Calculated properties

Calculations on Co3O4 in Fd-3m with DFT-PBEsol yield a lattice parameter a of 7.984 Å. As measured, it has a = 8.11 Å (spinel). Calculations on PbCl2-type stannous chloride with BEEF-vdW yield a lattice parameter a of 8.381 Å, a lattice constant b of 4.362 Å and a length of lattice vector c of 10.191 Å. Experiment gives it a = 7.793, b = 4.43, c = 9.207 Å (diffraction, on the paper's own axes). Calculations on SrGa2S4 (strontium thiogallate) in Fddd with RPBE yield a lattice parameter a of 12.514 Å, a lattice constant b of 21.066 Å and a length of lattice vector c of 21.716 Å. When it is measured, a = 12.222, b = 20.501, c = 20.843 Å (orthorhombic layered, single crystal, 293 K, Fddd setting, single-crystal XRD, on the paper's own axes). Calculations on CsB3O5 (cesium triborate) in P212121 with revTPSS yield a lattice parameter a of 5.972 Å, a lattice constant b of 8.485 Å and a length of lattice vector c of 10.036 Å. When CsB3O5 (P212121) is measured, a = 6.18, b = 8.48, c = 9.17 Å (diffraction, on the paper's own axes). Calculations on CsBi4Te6 (cesium bismuth telluride) in C2/m with DFT-PBEsol yield a lattice parameter a of 51.579 Å, a lattice constant b of 4.380 Å, a length of lattice vector c of 14.357 Å and a lattice angle β of 101.35 deg. Measurements on it find a = 51.92, b = 4.402, c = 14.512 Å (single crystal, 293 K, single-crystal X-ray diffraction, on the paper's own axes). Calculations on kyawthuite (bismuth antimonate) with DFT-PBEsol yield a lattice parameter a of 11.998 Å, a lattice constant b of 4.934 Å, a length of lattice vector c of 5.501 Å and a lattice angle β of 105.59 deg. Measurements on it find b = 4.878 Å (single crystal, single-crystal XRD, on the paper's own axes). With revPBE+D3, we obtain for monoclinic GeP in C2/m a lattice parameter a of 14.059 Å, a lattice constant b of 3.667 Å, a length of lattice vector c of 8.839 Å and a lattice angle β of 95.90 deg. As measured, it has a = 15.14, b = 3.638, c = 9.19 Å (on the paper's own axes). With r2SCAN+rVV10, we obtain for rutile SnO2 in P42/mnm a lattice parameter a of 4.745 Å and a length of lattice vector c of 3.199 Å. Experimentally, SnO2 (P42/mnm) has a = 4.738 Å (rutile (cassiterite), ceramic, X-ray diffraction). With rev-vdW-DF2, we obtain for Pb2RbCl5 in P21/c a lattice parameter a of 8.994 Å, a lattice constant b of 7.978 Å, a length of lattice vector c of 12.531 Å and a lattice angle β of 90.20 deg. With vdW-DF2, we obtain for skutterudite Ru4LaP12 a lattice parameter a of 8.355 Å. In experiments on it, a = 8.06 Å (filled skutterudite, high-pressure synthesis). With BLYP, we obtain for Ca12Al14O33 (C12A7) in I-4 a lattice parameter a of 12.186 Å and a length of lattice vector c of 12.077 Å. Calculations on spinel CdCr2S4 in Fd-3m with revPBE yield a lattice parameter a of 10.398 Å. In experiments on it, a = 10.21 Å (spinel).